Computed values

Within LDA, zirconium diphosphide (P6/mmm) is found to have a volume of 16 Å³ per atom. Measurements on ZrP2 (Pnma) find a volume of 16.69 Å³/atom (diffraction). TiSiC2 (P-4m2) (biaxially strained by -2% in the (110) plane) was studied in PBEsol, where its shear modulus (Hill average) equals 70.96 GPa, its Young's modulus (Hill average) equals 190.8 GPa, its energy relative to the unstrained cell equals 7.025 meV/atom, its mean in-plane stress, positive in tension equals -4.904 GPa and its Poisson's ratio (Hill average) equals 0.345. Within PET-OMAD-S (machine-learned potential), ordered Hg0.5Cd0.5Se0.5Te0.5 (Pmm2) is found to have a bulk modulus of 45 GPa. Within PBEsol, GeSiC2 (P-4m2) is found to have a lowest optical phonon at the zone centre (negative if imaginary) of 279.6 cm⁻¹, a mean lattice thermal conductivity at 300 K of 225.8 W/(m K), a lattice thermal conductivity across the c axis at 300 K of 245.5 W/(m K), a lattice thermal conductivity along the c axis at 300 K of 186.6 W/(m K) and a mean lattice thermal conductivity at 300 K with a single isotope of each element of 358.0 W/(m K). Within PBEsol, niobium monoxide (Pm-3m) (remark: without LO-TO splitting) is found to have a highest zone-center phonon frequency of 511 cm⁻¹. zincblende beryllium sulfide (3 GPa) was studied in r2SCAN+D3(BJ), where its volume equals 14 Å³ per atom. AgAl (P3m1) was studied in r2SCAN, where its resistivity times mean free path, ρλ (in the basal plane) equals 11.81 10⁻¹⁶ Ω m² and its resistivity times mean free path, ρλ (along c) equals 13.80 10⁻¹⁶ Ω m². Within PBEsol, zinc-blende GaAs (F-43m) (+2.25% shear strain between [110] and [001]) is found to have a lowest optical phonon at the zone centre (negative if imaginary) of 264.6 cm⁻¹, a mean lattice thermal conductivity at 300 K of 35.81 W/(m K) and a mean lattice thermal conductivity at 300 K with a single isotope of each element of 36.54 W/(m K). In experiments on unstrained GaAs (F-43m), the thermal conductivity is 0.46 W/(cm K), or 46 W/(m K) (300 K). Within r2SCAN, ordered Ta0.5Nb0.5Mo (P2/m) is found to have a bulk modulus of 230 GPa. NiAs-type scandium monotelluride (uniaxially strained by -2.4% along [0001]) was studied in PBEsol, where its mean transverse strain equals 1.177 %. Within PBE, B2 cobalt aluminide (Pm-3m) is found to have a density of states within about 0.4 eV of the Fermi level of 0.418 states/eV per atom. ordered Sc0.5Ga0.5N (R-3m) was studied in GW (G0W0 from PBE), where its calculated band gap equals 2.6 eV.